DFT-HSE06 predicts that CsRb2Ir3Se6 (space group Cm) has a volume of 24.5 Å³ per atom.
PET-OMAD-S (machine-learned potential) predicts that Zn4PdPt2 (space group I4/mmm) has a volume of 15.2 Å³ per atom.
HISS gives TaWC2 (space group Pmm2) a volume of 10.7 Å³ per atom.
DFT-PBEsol gives RhNaS2 (space group P-3m1) (-1% uniaxial strain along [11-20]) a volume of 17.5 Å³ per atom.
rVV10 gives LiSr2AgO4 (space group P4/mmm) (+3% uniaxial strain along [001]) a volume of 14.6 Å³ per atom.
PET-MAD-S 1.6 (machine-learned potential) predicts that CdZn3O4 (space group P-43m) has a volume of 12.8 Å³ per atom.
DFT (LDA) predicts that AgCaSb (space group P6_3mc) has a volume of 23.0 Å³ per atom. In the lab, AgCaSb (Pnma) shows a volume of 24.75 Å³/atom (diffraction).
MACE-MPA-0 (machine-learned potential) gives AlGaPbTe4 (space group P4/nbm) a volume of 33.4 Å³ per atom.
PET-OMat-S (machine-learned potential) predicts that NaTbO2 (space group I41/amd) (-0.5% biaxial strain in the (001) plane) has a volume of 14.1 Å³ per atom.
AM05 predicts that PbAg2S3 (space group Cmc2_1) has a volume of 24.9 Å³ per atom.
SCAN+rVV10 gives 4H-SiC a volume of 10.3 Å³ per atom. Experimentally, SiC (R3m) has a volume of 10.36 Å³/atom (diffraction).
WC gives InZr4GeN2 (space group P-6m2) a volume of 16.4 Å³ per atom.
optB88-vdW predicts that KH2I (space group Pmmn) has a volume of 28.0 Å³ per atom.
MACE-MPA-0 (machine-learned potential) gives Ga7P3As3Sb (space group R3m) (-1.2% uniaxial strain along [0001]) a volume of 23.1 Å³ per atom.
GFN1-xTB (tight binding) predicts that SnGe (space group P3m1) (-0.75% biaxial strain in the (11-20) plane) has a volume of 28.1 Å³ per atom.
DFT-r2SCAN gives Sc4AlGa3 (space group Cm) (at 20 GPa) a volume of 16.5 Å³ per atom.
DFT-r2SCAN gives Bi2MgBa2 (space group Cmc2_1) a volume of 40.6 Å³ per atom.
PET-OMat-S (machine-learned potential) gives AgCo2Zr2 (space group Immm) a volume of 16.6 Å³ per atom.
DFT-HSE06 gives IrRh3 (space group Pmmm) a volume of 13.6 Å³ per atom.
HISS gives C40 TiSi2 (space group P6_222) a volume of 13.7 Å³ per atom. In the lab, TiSi2 (Fddd) shows a volume of 14.14 Å³/atom (diffraction).
DFT-r2SCAN gives Li3RhO4 (space group Cmmm) (-2% biaxial strain in the (010) plane) a volume of 8.6 Å³ per atom.
DFT (LDA) gives In4PAsSb2 (space group R3m) a volume of 29.9 Å³ per atom.
SevenNet-l3i5+D3(BJ) (machine-learned potential) gives ScAuO (space group P4/nmm) (remark: doubtful: it relaxed to a cell whose proportions differ from the given one's by over 8%) a volume of 15.3 Å³ per atom.
r2SCAN-L predicts that W2HfTa3 (space group P4/mmm) has a volume of 18.0 Å³ per atom.
DFT-r2SCAN predicts that SrZn2InSi (space group I4mm) has a volume of 21.4 Å³ per atom.
DFT-PBEsol predicts that Pb2F2ClBr (space group P4mm) has a volume of 20.8 Å³ per atom.
DFT-r2SCAN predicts that CsCl-type GaCo (+2% biaxial strain in the (111) plane) has a volume of 11.8 Å³ per atom. Experiment gives unstrained GaCo (Pm-3m) a volume of 11.98 Å³/atom (diffraction).
DFT (LDA) predicts that AlGa2InO6 (space group R-3) (at 10 GPa) has a volume of 9.8 Å³ per atom.
MACE-MPA-0 (machine-learned potential) gives In4NiCuCa2 (space group Amm2) a volume of 22.2 Å³ per atom.
SevenNet-0 (machine-learned potential) gives Li3Sb (space group Fm-3m) (+1% biaxial strain in the (001) plane) a volume of 17.6 Å³ per atom. Experiment gives unstrained Li3Sb (Fm-3m) a volume of 17.64 Å³/atom (diffraction).
DFT-PBEsol gives NbLiO2 (space group R3m) a volume of 9.5 Å³ per atom. Measurements on NbLiO2 (P63/mmc) find a volume of 9.66 Å³/atom (diffraction).
DFT-PBEsol predicts that Be2TeO (space group P-4m2) has a volume of 13.3 Å³ per atom.